DFT results

Q: What does DFT-r2SCAN give for the (010) surface of SnGe (Pnnm)?
A: The ionization potential is 4.57 eV.

Task: estimate the r2SCAN+D4 result for LiCdBi (Pnma, no. 62).
Answer: density 6.83 g/cm³, energy above competing phases 28 meV/atom and states at Fermi level 0.01 per eV per atom

Q: What does r2SCAN+rVV10 give for Sc2SiTe5 (P-1, no. 2) (spin polarization neglected)?
A: The energy of formation is -0.91 eV per atom.

Task: estimate the DFT-r2SCAN result for Zr4W3Re9 (Pm-3m, no. 221).
Answer: bulk modulus 278 GPa

Q: What does DFT-r2SCAN give for Y2Pt3Si (P2_1/m, no. 11)?
A: The net moment is 0.00 μB per atom.

Q: What does r2SCAN+rVV10 give for Bi3O4 (I4/mmm, no. 139)?
A: The energy of formation is -1.10 eV per atom.

Q: What does r2SCAN+rVV10 give for a (1 0 1)-oriented ordered Mg0.5Hg0.5Te surface (I-42d, no. 122)?
A: The surface energy is 0.44 J/m².

Task: estimate the DFT-r2SCAN result for InAlSn (Pmma, no. 51).
Answer: density 6.16 g/cm³, cohesive energy 3.02 eV/atom and states at Fermi level 0.43 per eV per atom

Task: estimate the DFT-r2SCAN result for Y3O3TeCl (R3m, no. 160).
Answer: net moment 0.00 μB per atom

Q: What does DFT-r2SCAN give for Fe6NiRh4Ga (I-4m2, no. 119)?
A: The shear modulus is 91 GPa and the Young's modulus is 238 GPa.

Task: estimate the PBEsol+DMFT at 600 K, paramagnetic result for Ca9Nb7O24 (R-3, no. 148) (double counting: following, bands: pbesol, kelvin: 600).
Answer: paramagnet's gap by DMFT 0.0 eV, mass enhancement by DMFT 1.35, electronic heat capacity coefficient γ by DMFT, per formula unit 37.1 mJ/(mol K²), paramagnet's largest lasting local moment along one axis by DMFT 0.26 μB and largest instantaneous local moment along one axis by DMFT 1.46 μB

Q: What does DFT-HSE06 give for NaAlTe2 (C2, no. 5)?
A: The calculated least direct gap is 2.83 eV and the calculated band gap with spin-orbit coupling is 2.62 eV.

Task: estimate the DFT-r2SCAN result for ThCo3 (Cmcm).
Answer: density 10.52 g/cm³, energy above competing phases 161 meV/atom, cohesive energy 4.97 eV/atom and states at Fermi level 0.73 per eV per atom

Q: What does r2SCAN+rVV10 give for a (0 1 0)-oriented Mn3AgAsTe2 surface (Imm2, no. 44)?
A: The surface energy is 0.65 J/m².

Q: What does DFT-r2SCAN give for ZrCoRh2 (Cmcm, no. 63)?
A: The bulk modulus is 189 GPa.

Q: What does DFT-r2SCAN give for MnTe2 (manganese ditelluride) (Fd-3m, no. 227)?
A: The calculated band gap is 0.00 eV.

Task: estimate the DFT-r2SCAN result for Th2BeSi (Amm2, no. 38) (remark: the magnetic order is undecided).
Answer: net moment 0.09 μB per atom

Task: estimate the r2SCAN+rVV10 result for a (10-10)-oriented InMo3S3 surface (P6_3/m, no. 176).
Answer: surface energy 0.29 J/m²

Q: What does r2SCAN+rVV10 give for NiCoTe3 (C2/m, no. 12) (spin polarization neglected)?
A: The energy of formation is -0.20 eV per atom.

Task: estimate the DFT-r2SCAN result for Nb2MnAl5 (P4/nmm, no. 129).
Answer: volume 15.8 Å³ per atom

Task: estimate the DFT-r2SCAN result for LiPN2 (I-42d, no. 122).
Answer: volume 9.3 Å³ per atom
In experiments on it, the volume is 9.31 Å³/atom (diffraction).

Task: estimate the DFT-r2SCAN result for CaCSbF (C2/m, no. 12).
Answer: density 3.80 g/cm³, energy above competing phases 357 meV/atom and cohesive energy 4.79 eV/atom

Q: What does DFT-r2SCAN give for ScGeNbO6 (P-1, no. 2)?
A: The volume is 10.7 Å³ per atom.

Q: What does DFT-r2SCAN give for CaV4CoInSi (Pmma, no. 51)?
A: The density is 5.40 g/cm³, the energy above competing phases is 42 meV/atom, the cohesive energy is 4.47 eV/atom and the states at Fermi level is 0.67 per eV per atom.